DFT results

With DFT (LDA), we obtain for C [R-3m] (+1% biaxial strain in the (0001) plane) (remark: without LO-TO splitting) a top zone-centre optical mode of 1551 cm⁻¹. Experimentally, unstrained C (diamond, Fd-3m) has a highest zone-centre phonon of 1332 cm⁻¹ (single crystal, Raman).
With DFT (LDA), we obtain for a sheet of ScSbSTe2 (remark: without LO-TO splitting) a top zone-centre optical mode of 263 cm⁻¹.
With r²SCAN+rVV10, we obtain for In2AlSb3 [P3m1] (remark: without LO-TO splitting) a top zone-centre optical mode of 315 cm⁻¹.
With DFT (LDA), we obtain for rutile HfO2 (biaxial ε∥ = -1.5%, (001) plane) (remark: without LO-TO splitting) a top zone-centre optical mode of 852 cm⁻¹. Measurements on unstrained HfO2 (P21/c) find a highest zone-centre phonon of 773 cm⁻¹ (Raman scattering).
With DFT-PBE, we obtain for wurtzite SnC [P63mc] (remark: without LO-TO splitting) a top zone-centre optical mode of 614 cm⁻¹.
With PET-MAD-S 1.6 (machine-learned potential), we obtain for CsF6RbZr [P3m1, No. 156] (remark: without LO-TO splitting) a top zone-centre optical mode of 560 cm⁻¹.
Calculations on orthorhombic Ca2Si (ε_[010] = -1%, uniaxial) with SevenNet-0+D3(BJ) (machine-learned potential) (remark: without LO-TO splitting) yield a top zone-centre optical mode of 257 cm⁻¹.
Calculations on BrPZn2 [R3m, No. 160] (biaxial ε∥ = +1%, (0001) plane) with PBE+D3(BJ) (remark: without LO-TO splitting) yield a top zone-centre optical mode of 353 cm⁻¹.
Calculations on In4PSb3 [P-43m, No. 215] (ε_[110] = +1.5%, uniaxial) with DFT (LDA) (remark: without LO-TO splitting) yield a top zone-centre optical mode of 282 cm⁻¹.
Calculations on BaO6Ru2Sr [Amm2, No. 38] with SevenNet-0 (machine-learned potential) (remark: without LO-TO splitting) yield a top zone-centre optical mode of 461 cm⁻¹.
Calculations on HfO4Zr [P4/mmm, No. 123] with DFT (LDA) (remark: without LO-TO splitting) yield a top zone-centre optical mode of 700 cm⁻¹.
Calculations on BaPbCl6 [R-3m] with WC (remark: without LO-TO splitting) yield a top zone-centre optical mode of 264 cm⁻¹.
Calculations on ReW [Cmmm, No. 65] (biaxial ε∥ = -2%, (100) plane) with DFT-PBEsol (remark: doubtful: differences from other cells or methods may come from unequal k-meshes, smearings or other settings; without LO-TO splitting) yield a top zone-centre optical mode of 222 cm⁻¹.
With MACE-MPA-0 (machine-learned potential), we obtain for Ga2N5Sc2Y [R-3m, No. 166] (remark: without LO-TO splitting) a top zone-centre optical mode of 587 cm⁻¹.
Calculations on L10 PdPt [P4/mmm, No. 123] with EAM (force field) (remark: without LO-TO splitting) yield a top zone-centre optical mode of 194 cm⁻¹.
With PET-MAD-S 1.6 (machine-learned potential), we obtain for O5SbTa [Cmcm, No. 63] (remark: without LO-TO splitting) a top zone-centre optical mode of 1036 cm⁻¹.
Calculations on Hg2SeTe [R3m, No. 160] (6 GPa) with MACE-MPA-0 (machine-learned potential) (remark: without LO-TO splitting) yield a top zone-centre optical mode of 162 cm⁻¹.
With PET-OMat-S (machine-learned potential), we obtain for La2MgS4 [Fd-3m, No. 227] (remark: without LO-TO splitting) a top zone-centre optical mode of 292 cm⁻¹.
With DFT-PBEsol, we obtain for Ga2AlN3 [Imm2] (+2% uniaxial strain along [010], other dimensions held) (remark: without LO-TO splitting) a top zone-centre optical mode of 672 cm⁻¹.
With DFT-PBEsol, we obtain for BInP2 [P3m1, No. 156] (remark: without LO-TO splitting) a top zone-centre optical mode of 700 cm⁻¹.
Calculations on GeSi2O6 [C2] (+2% uniaxial strain along [001], other dimensions held) with DFT-PBE (remark: without LO-TO splitting) yield a top zone-centre optical mode of 1089 cm⁻¹.
With GFN1-xTB (tight binding), we obtain for wurtzite CSi (ε_[11-20] = -0.5%, uniaxial) (remark: without LO-TO splitting) a top zone-centre optical mode of 714 cm⁻¹. Experiment gives unstrained CSi (3C (zinc blende), F-43m) a highest zone-centre phonon of 797.5 cm⁻¹ (292 K, FTIR reflectance).
Calculations on Al2P3Sb [P3m1, No. 156] with DFT-PBEsol (remark: without LO-TO splitting) yield a top zone-centre optical mode of 452 cm⁻¹.
With vdW-DF-cx, we obtain for AgCuInRu [Pmmm, No. 47] (remark: without LO-TO splitting) a top zone-centre optical mode of 234 cm⁻¹.
Calculations on LaSrAlTiO6 [F-43m] with SevenNet-0 (machine-learned potential) (remark: without LO-TO splitting) yield a top zone-centre optical mode of 790 cm⁻¹.
With PET-MAD-S 1.6 (machine-learned potential), we obtain for AsB3PSb [P3m1, No. 156] (remark: without LO-TO splitting) a top zone-centre optical mode of 744 cm⁻¹.
Calculations on xenotime-type LaO4P with DFT-r2SCAN (remark: without LO-TO splitting) yield a top zone-centre optical mode of 1025 cm⁻¹. Experimentally, LaO4P (P21/c) has a highest zone-centre phonon of 1092 cm⁻¹ (powder, 295 K, infrared absorption).
Calculations on wurtzite OZn [P63mc, No. 186] with revPBE+D3 (remark: without LO-TO splitting) yield a top zone-centre optical mode of 519 cm⁻¹. When it is measured, the highest zone-centre phonon is 552 cm⁻¹ (the silent B1 mode, at 10 K, by inelastic neutron scattering, on a single crystal).
Calculations on CoO2Zn [P3m1, No. 156] with rigid-ion Morse (force field) (remark: not the ground state; without LO-TO splitting) yield a top zone-centre optical mode of 634 cm⁻¹.
With SevenNet-0 (machine-learned potential), we obtain for Ru2PtAgAl2 [P4mm] (remark: doubtful: it relaxed to a cell whose proportions differ from the given one's by over 8%; without LO-TO splitting) a top zone-centre optical mode of 362 cm⁻¹.
Calculations on AlCaGaTe4 [I222, No. 23] with MACE-MPA-0 (machine-learned potential) (remark: without LO-TO splitting) yield a top zone-centre optical mode of 294 cm⁻¹.
With DFT-PBE, we obtain for CdHgSe2 [R3m, No. 160] (remark: without LO-TO splitting) a top zone-centre optical mode of 170 cm⁻¹.